hybrid DFT (HSE06) predicts that substitutional Pb (Pb(Ge)) in lonsdaleite Ge (substituted fraction x = 1/48) has a calculated largest gap near EF of 0.297 eV and a calculated energy of the lowest unoccupied state relative to the highest occupied state of 0.297 eV.

DFT (r2SCAN) gives ordered MoS1.25Te0.75 [Pm] a calculated largest gap near EF of 0.681 eV and a calculated energy of the lowest unoccupied state relative to the highest occupied state of 0.681 eV.

r²SCAN+D3(BJ) gives Y7AuO12 [C2/c] (two widely spaced dopants) (remark: doubtful) a calculated largest gap near EF of 1.529 eV.

DSH gives Ni on the W site (Ni(W)) in 2H-WSe2 (substituted fraction x = 1/18) (remark: doubtful) a calculated largest gap near EF of 0.599 eV. Experimentally, undoped WSe2 (P63/mmc) has a band gap of 1.2 eV (indirect).

MN12-SX gives Cd4Zn2S5Se [P3m1] a calculated largest gap near EF of 1.547 eV and a calculated energy of the lowest unoccupied state relative to the highest occupied state of 1.547 eV.

HSE03 gives neutral H at an interstitial site (H(i)) in Ca2PbI6 [P-31m] (calculated in a cell of 27 atoms) (remark: doubtful) a calculated largest gap near EF of 1.756 eV.

OFR2 predicts that Si on the P site (Si(P)) (next to 4 In) in ordered In0.5Ga0.5P [P-4m2] (substituted fraction x = 1/12) has a calculated largest gap near EF of 0.868 eV and a calculated energy of the lowest unoccupied state relative to the highest occupied state of 0.000 eV. Experimentally, undoped In0.5Ga0.5P (alloy, F-43m) has a band gap of 1.9 eV (298 K, direct, random alloy (disordered Ga/In)).

DFT-PBEsol gives a neutral Th monovacancy (V(Th)) in Rb2ThPbS4 [P2/m] (calculated in a cell of 32 atoms) a calculated largest gap near EF of 1.830 eV and a calculated energy of the lowest unoccupied state relative to the highest occupied state of 0.649 eV.

B3LYP gives ordered HfS1.5Se0.5 [P3m1] a calculated largest gap near EF of 1.810 eV and a calculated energy of the lowest unoccupied state relative to the highest occupied state of 1.810 eV.

DFT (r2SCAN) predicts that neutral interstitial In (In(i)) in ordered Sc0.25In0.5Al0.25N [P3m1] (calculated in a cell of 32 atoms) has a calculated largest gap near EF of 0.524 eV and a calculated energy of the lowest unoccupied state relative to the highest occupied state of 0.000 eV.

MGGAC gives ordered In0.25Al0.75P0.625As0.375 [P3m1] a calculated largest gap near EF of 1.657 eV and a calculated energy of the lowest unoccupied state relative to the highest occupied state of 1.657 eV.

hybrid DFT (HSE06) predicts that Ge on the B site (Ge(B)) in CsBC4N4 [C2/c] (substituted fraction x = 1/4) has a calculated largest gap near EF of 5.179 eV, a calculated energy of the lowest unoccupied state relative to the highest occupied state of 1.289 eV, a M_tot per cell of 1 μB and a largest single-site spin moment (m_max) of 0.085 μB.

hybrid DFT (HSE06) gives neutral H at an interstitial site (H(i)) in HgMnF6 [R-3] (calculated in a cell of 32 atoms) (remark: doubtful) a calculated largest gap near EF of 2.719 eV.

DD-RSH-CAM predicts that Ba4AgAuO6 [Cmcm] has a calculated largest gap near EF of 3.910 eV and a calculated energy of the lowest unoccupied state relative to the highest occupied state of 3.910 eV.

hybrid DFT (HSE06) predicts that Pb on the In site (Pb(In)) (site 2 of 2) in In2GaP3 [R3] (substituted fraction x = 1/16) has a calculated largest gap near EF of 1.149 eV and a calculated energy of the lowest unoccupied state relative to the highest occupied state of 0.000 eV.

DFT (r2SCAN) predicts that Cd on the Al site (Cd(Al)) (site 1 of 2) in Zn3Al2Se6 [R3] (substituted fraction x = 1/8) has a calculated largest gap near EF of 2.346 eV and a calculated energy of the lowest unoccupied state relative to the highest occupied state of 0.000 eV.

LAK gives a neutral Se monovacancy (V(Se)) in cubic RuSe2 (calculated in a cell of 24 atoms) a calculated largest gap near EF of 0.538 eV and a calculated energy of the lowest unoccupied state relative to the highest occupied state of 0.538 eV. Experiment gives undoped RuSe2 (Pa-3) an optical gap of 1.0 eV (300 K, direct).

DSH predicts that Cd on the Hg site (Cd(Hg)) in ordered Hg0.5Zn0.5S [Pmc21] (25% Cd substitution) has a calculated largest gap near EF of 2.216 eV and a calculated energy of the lowest unoccupied state relative to the highest occupied state of 2.216 eV.

hybrid DFT (HSE06) gives GaAl7As4Sb4 [R3] a calculated largest gap near EF of 0.580 eV and a calculated energy of the lowest unoccupied state relative to the highest occupied state of 0.580 eV.

evGW0@r²SCAN predicts that As on the P site (As(P)) (site 1 of 6) in ordered In0.5Al0.5P [Cm] (substituted fraction x = 1/18) has a calculated largest gap near EF of 2.142 eV and a calculated energy of the lowest unoccupied state relative to the highest occupied state of 2.142 eV. Experiment gives In0.5Al0.5P (zincblende random alloy, F-43m) a smallest direct gap of 2.6 eV (film, low-temperature optical absorption).

WC predicts that rock salt PbSe has a calculated largest gap near EF of 0.279 eV and a calculated energy of the lowest unoccupied state relative to the highest occupied state of 0.279 eV. In experiments on it, the band gap is 0.28 eV (300 K, direct).

HISS predicts that Sb on the Te site (Sb(Te)) in K2PtTe2 [C2/m] (substituted fraction x = 1/14) has a calculated largest gap near EF of 0.914 eV, a calculated energy of the lowest unoccupied state relative to the highest occupied state of 0.914 eV, a M_tot per cell of 1 μB and a largest single-site spin moment (m_max) of 0.290 μB.

r²SCAN0 predicts that a neutral O interstitial in Sr2CoZnO2Se2 [Cm] (32-atom cell) has a calculated largest gap near EF of 4.074 eV, a calculated energy of the lowest unoccupied state relative to the highest occupied state of 4.074 eV, a M_tot per cell of 0.000 μB and a largest single-site spin moment (m_max) of 2.506 μB.

hybrid DFT (HSE06) predicts that a neutral Al monovacancy (V(Al)) in LiAlSe2 [I-42d] (calculated in a cell of 32 atoms) has a calculated largest gap near EF of 1.475 eV, a calculated energy of the lowest unoccupied state relative to the highest occupied state of 1.007 eV, a M_tot per cell of 1 μB and a largest single-site spin moment (m_max) of 0.494 μB. In the lab, undoped LiAlSe2 (Pna21) shows a band gap of 3.6 eV (powder, optical band gap).